Calculations on Pd2HfIn [Fm-3m] with HSE06 hybrid DFT yield an a of 6.554 Å. Experimentally, it has a = 6.534 Å (polycrystal, powder X-ray diffraction).
With HSE06 hybrid DFT, we obtain for cubic BaF2 [Fm-3m] an enthalpy of formation of -4.04 eV atom⁻¹. When it is measured, the formation enthalpy is -287 kcal/mol (fluorite type, 298 K).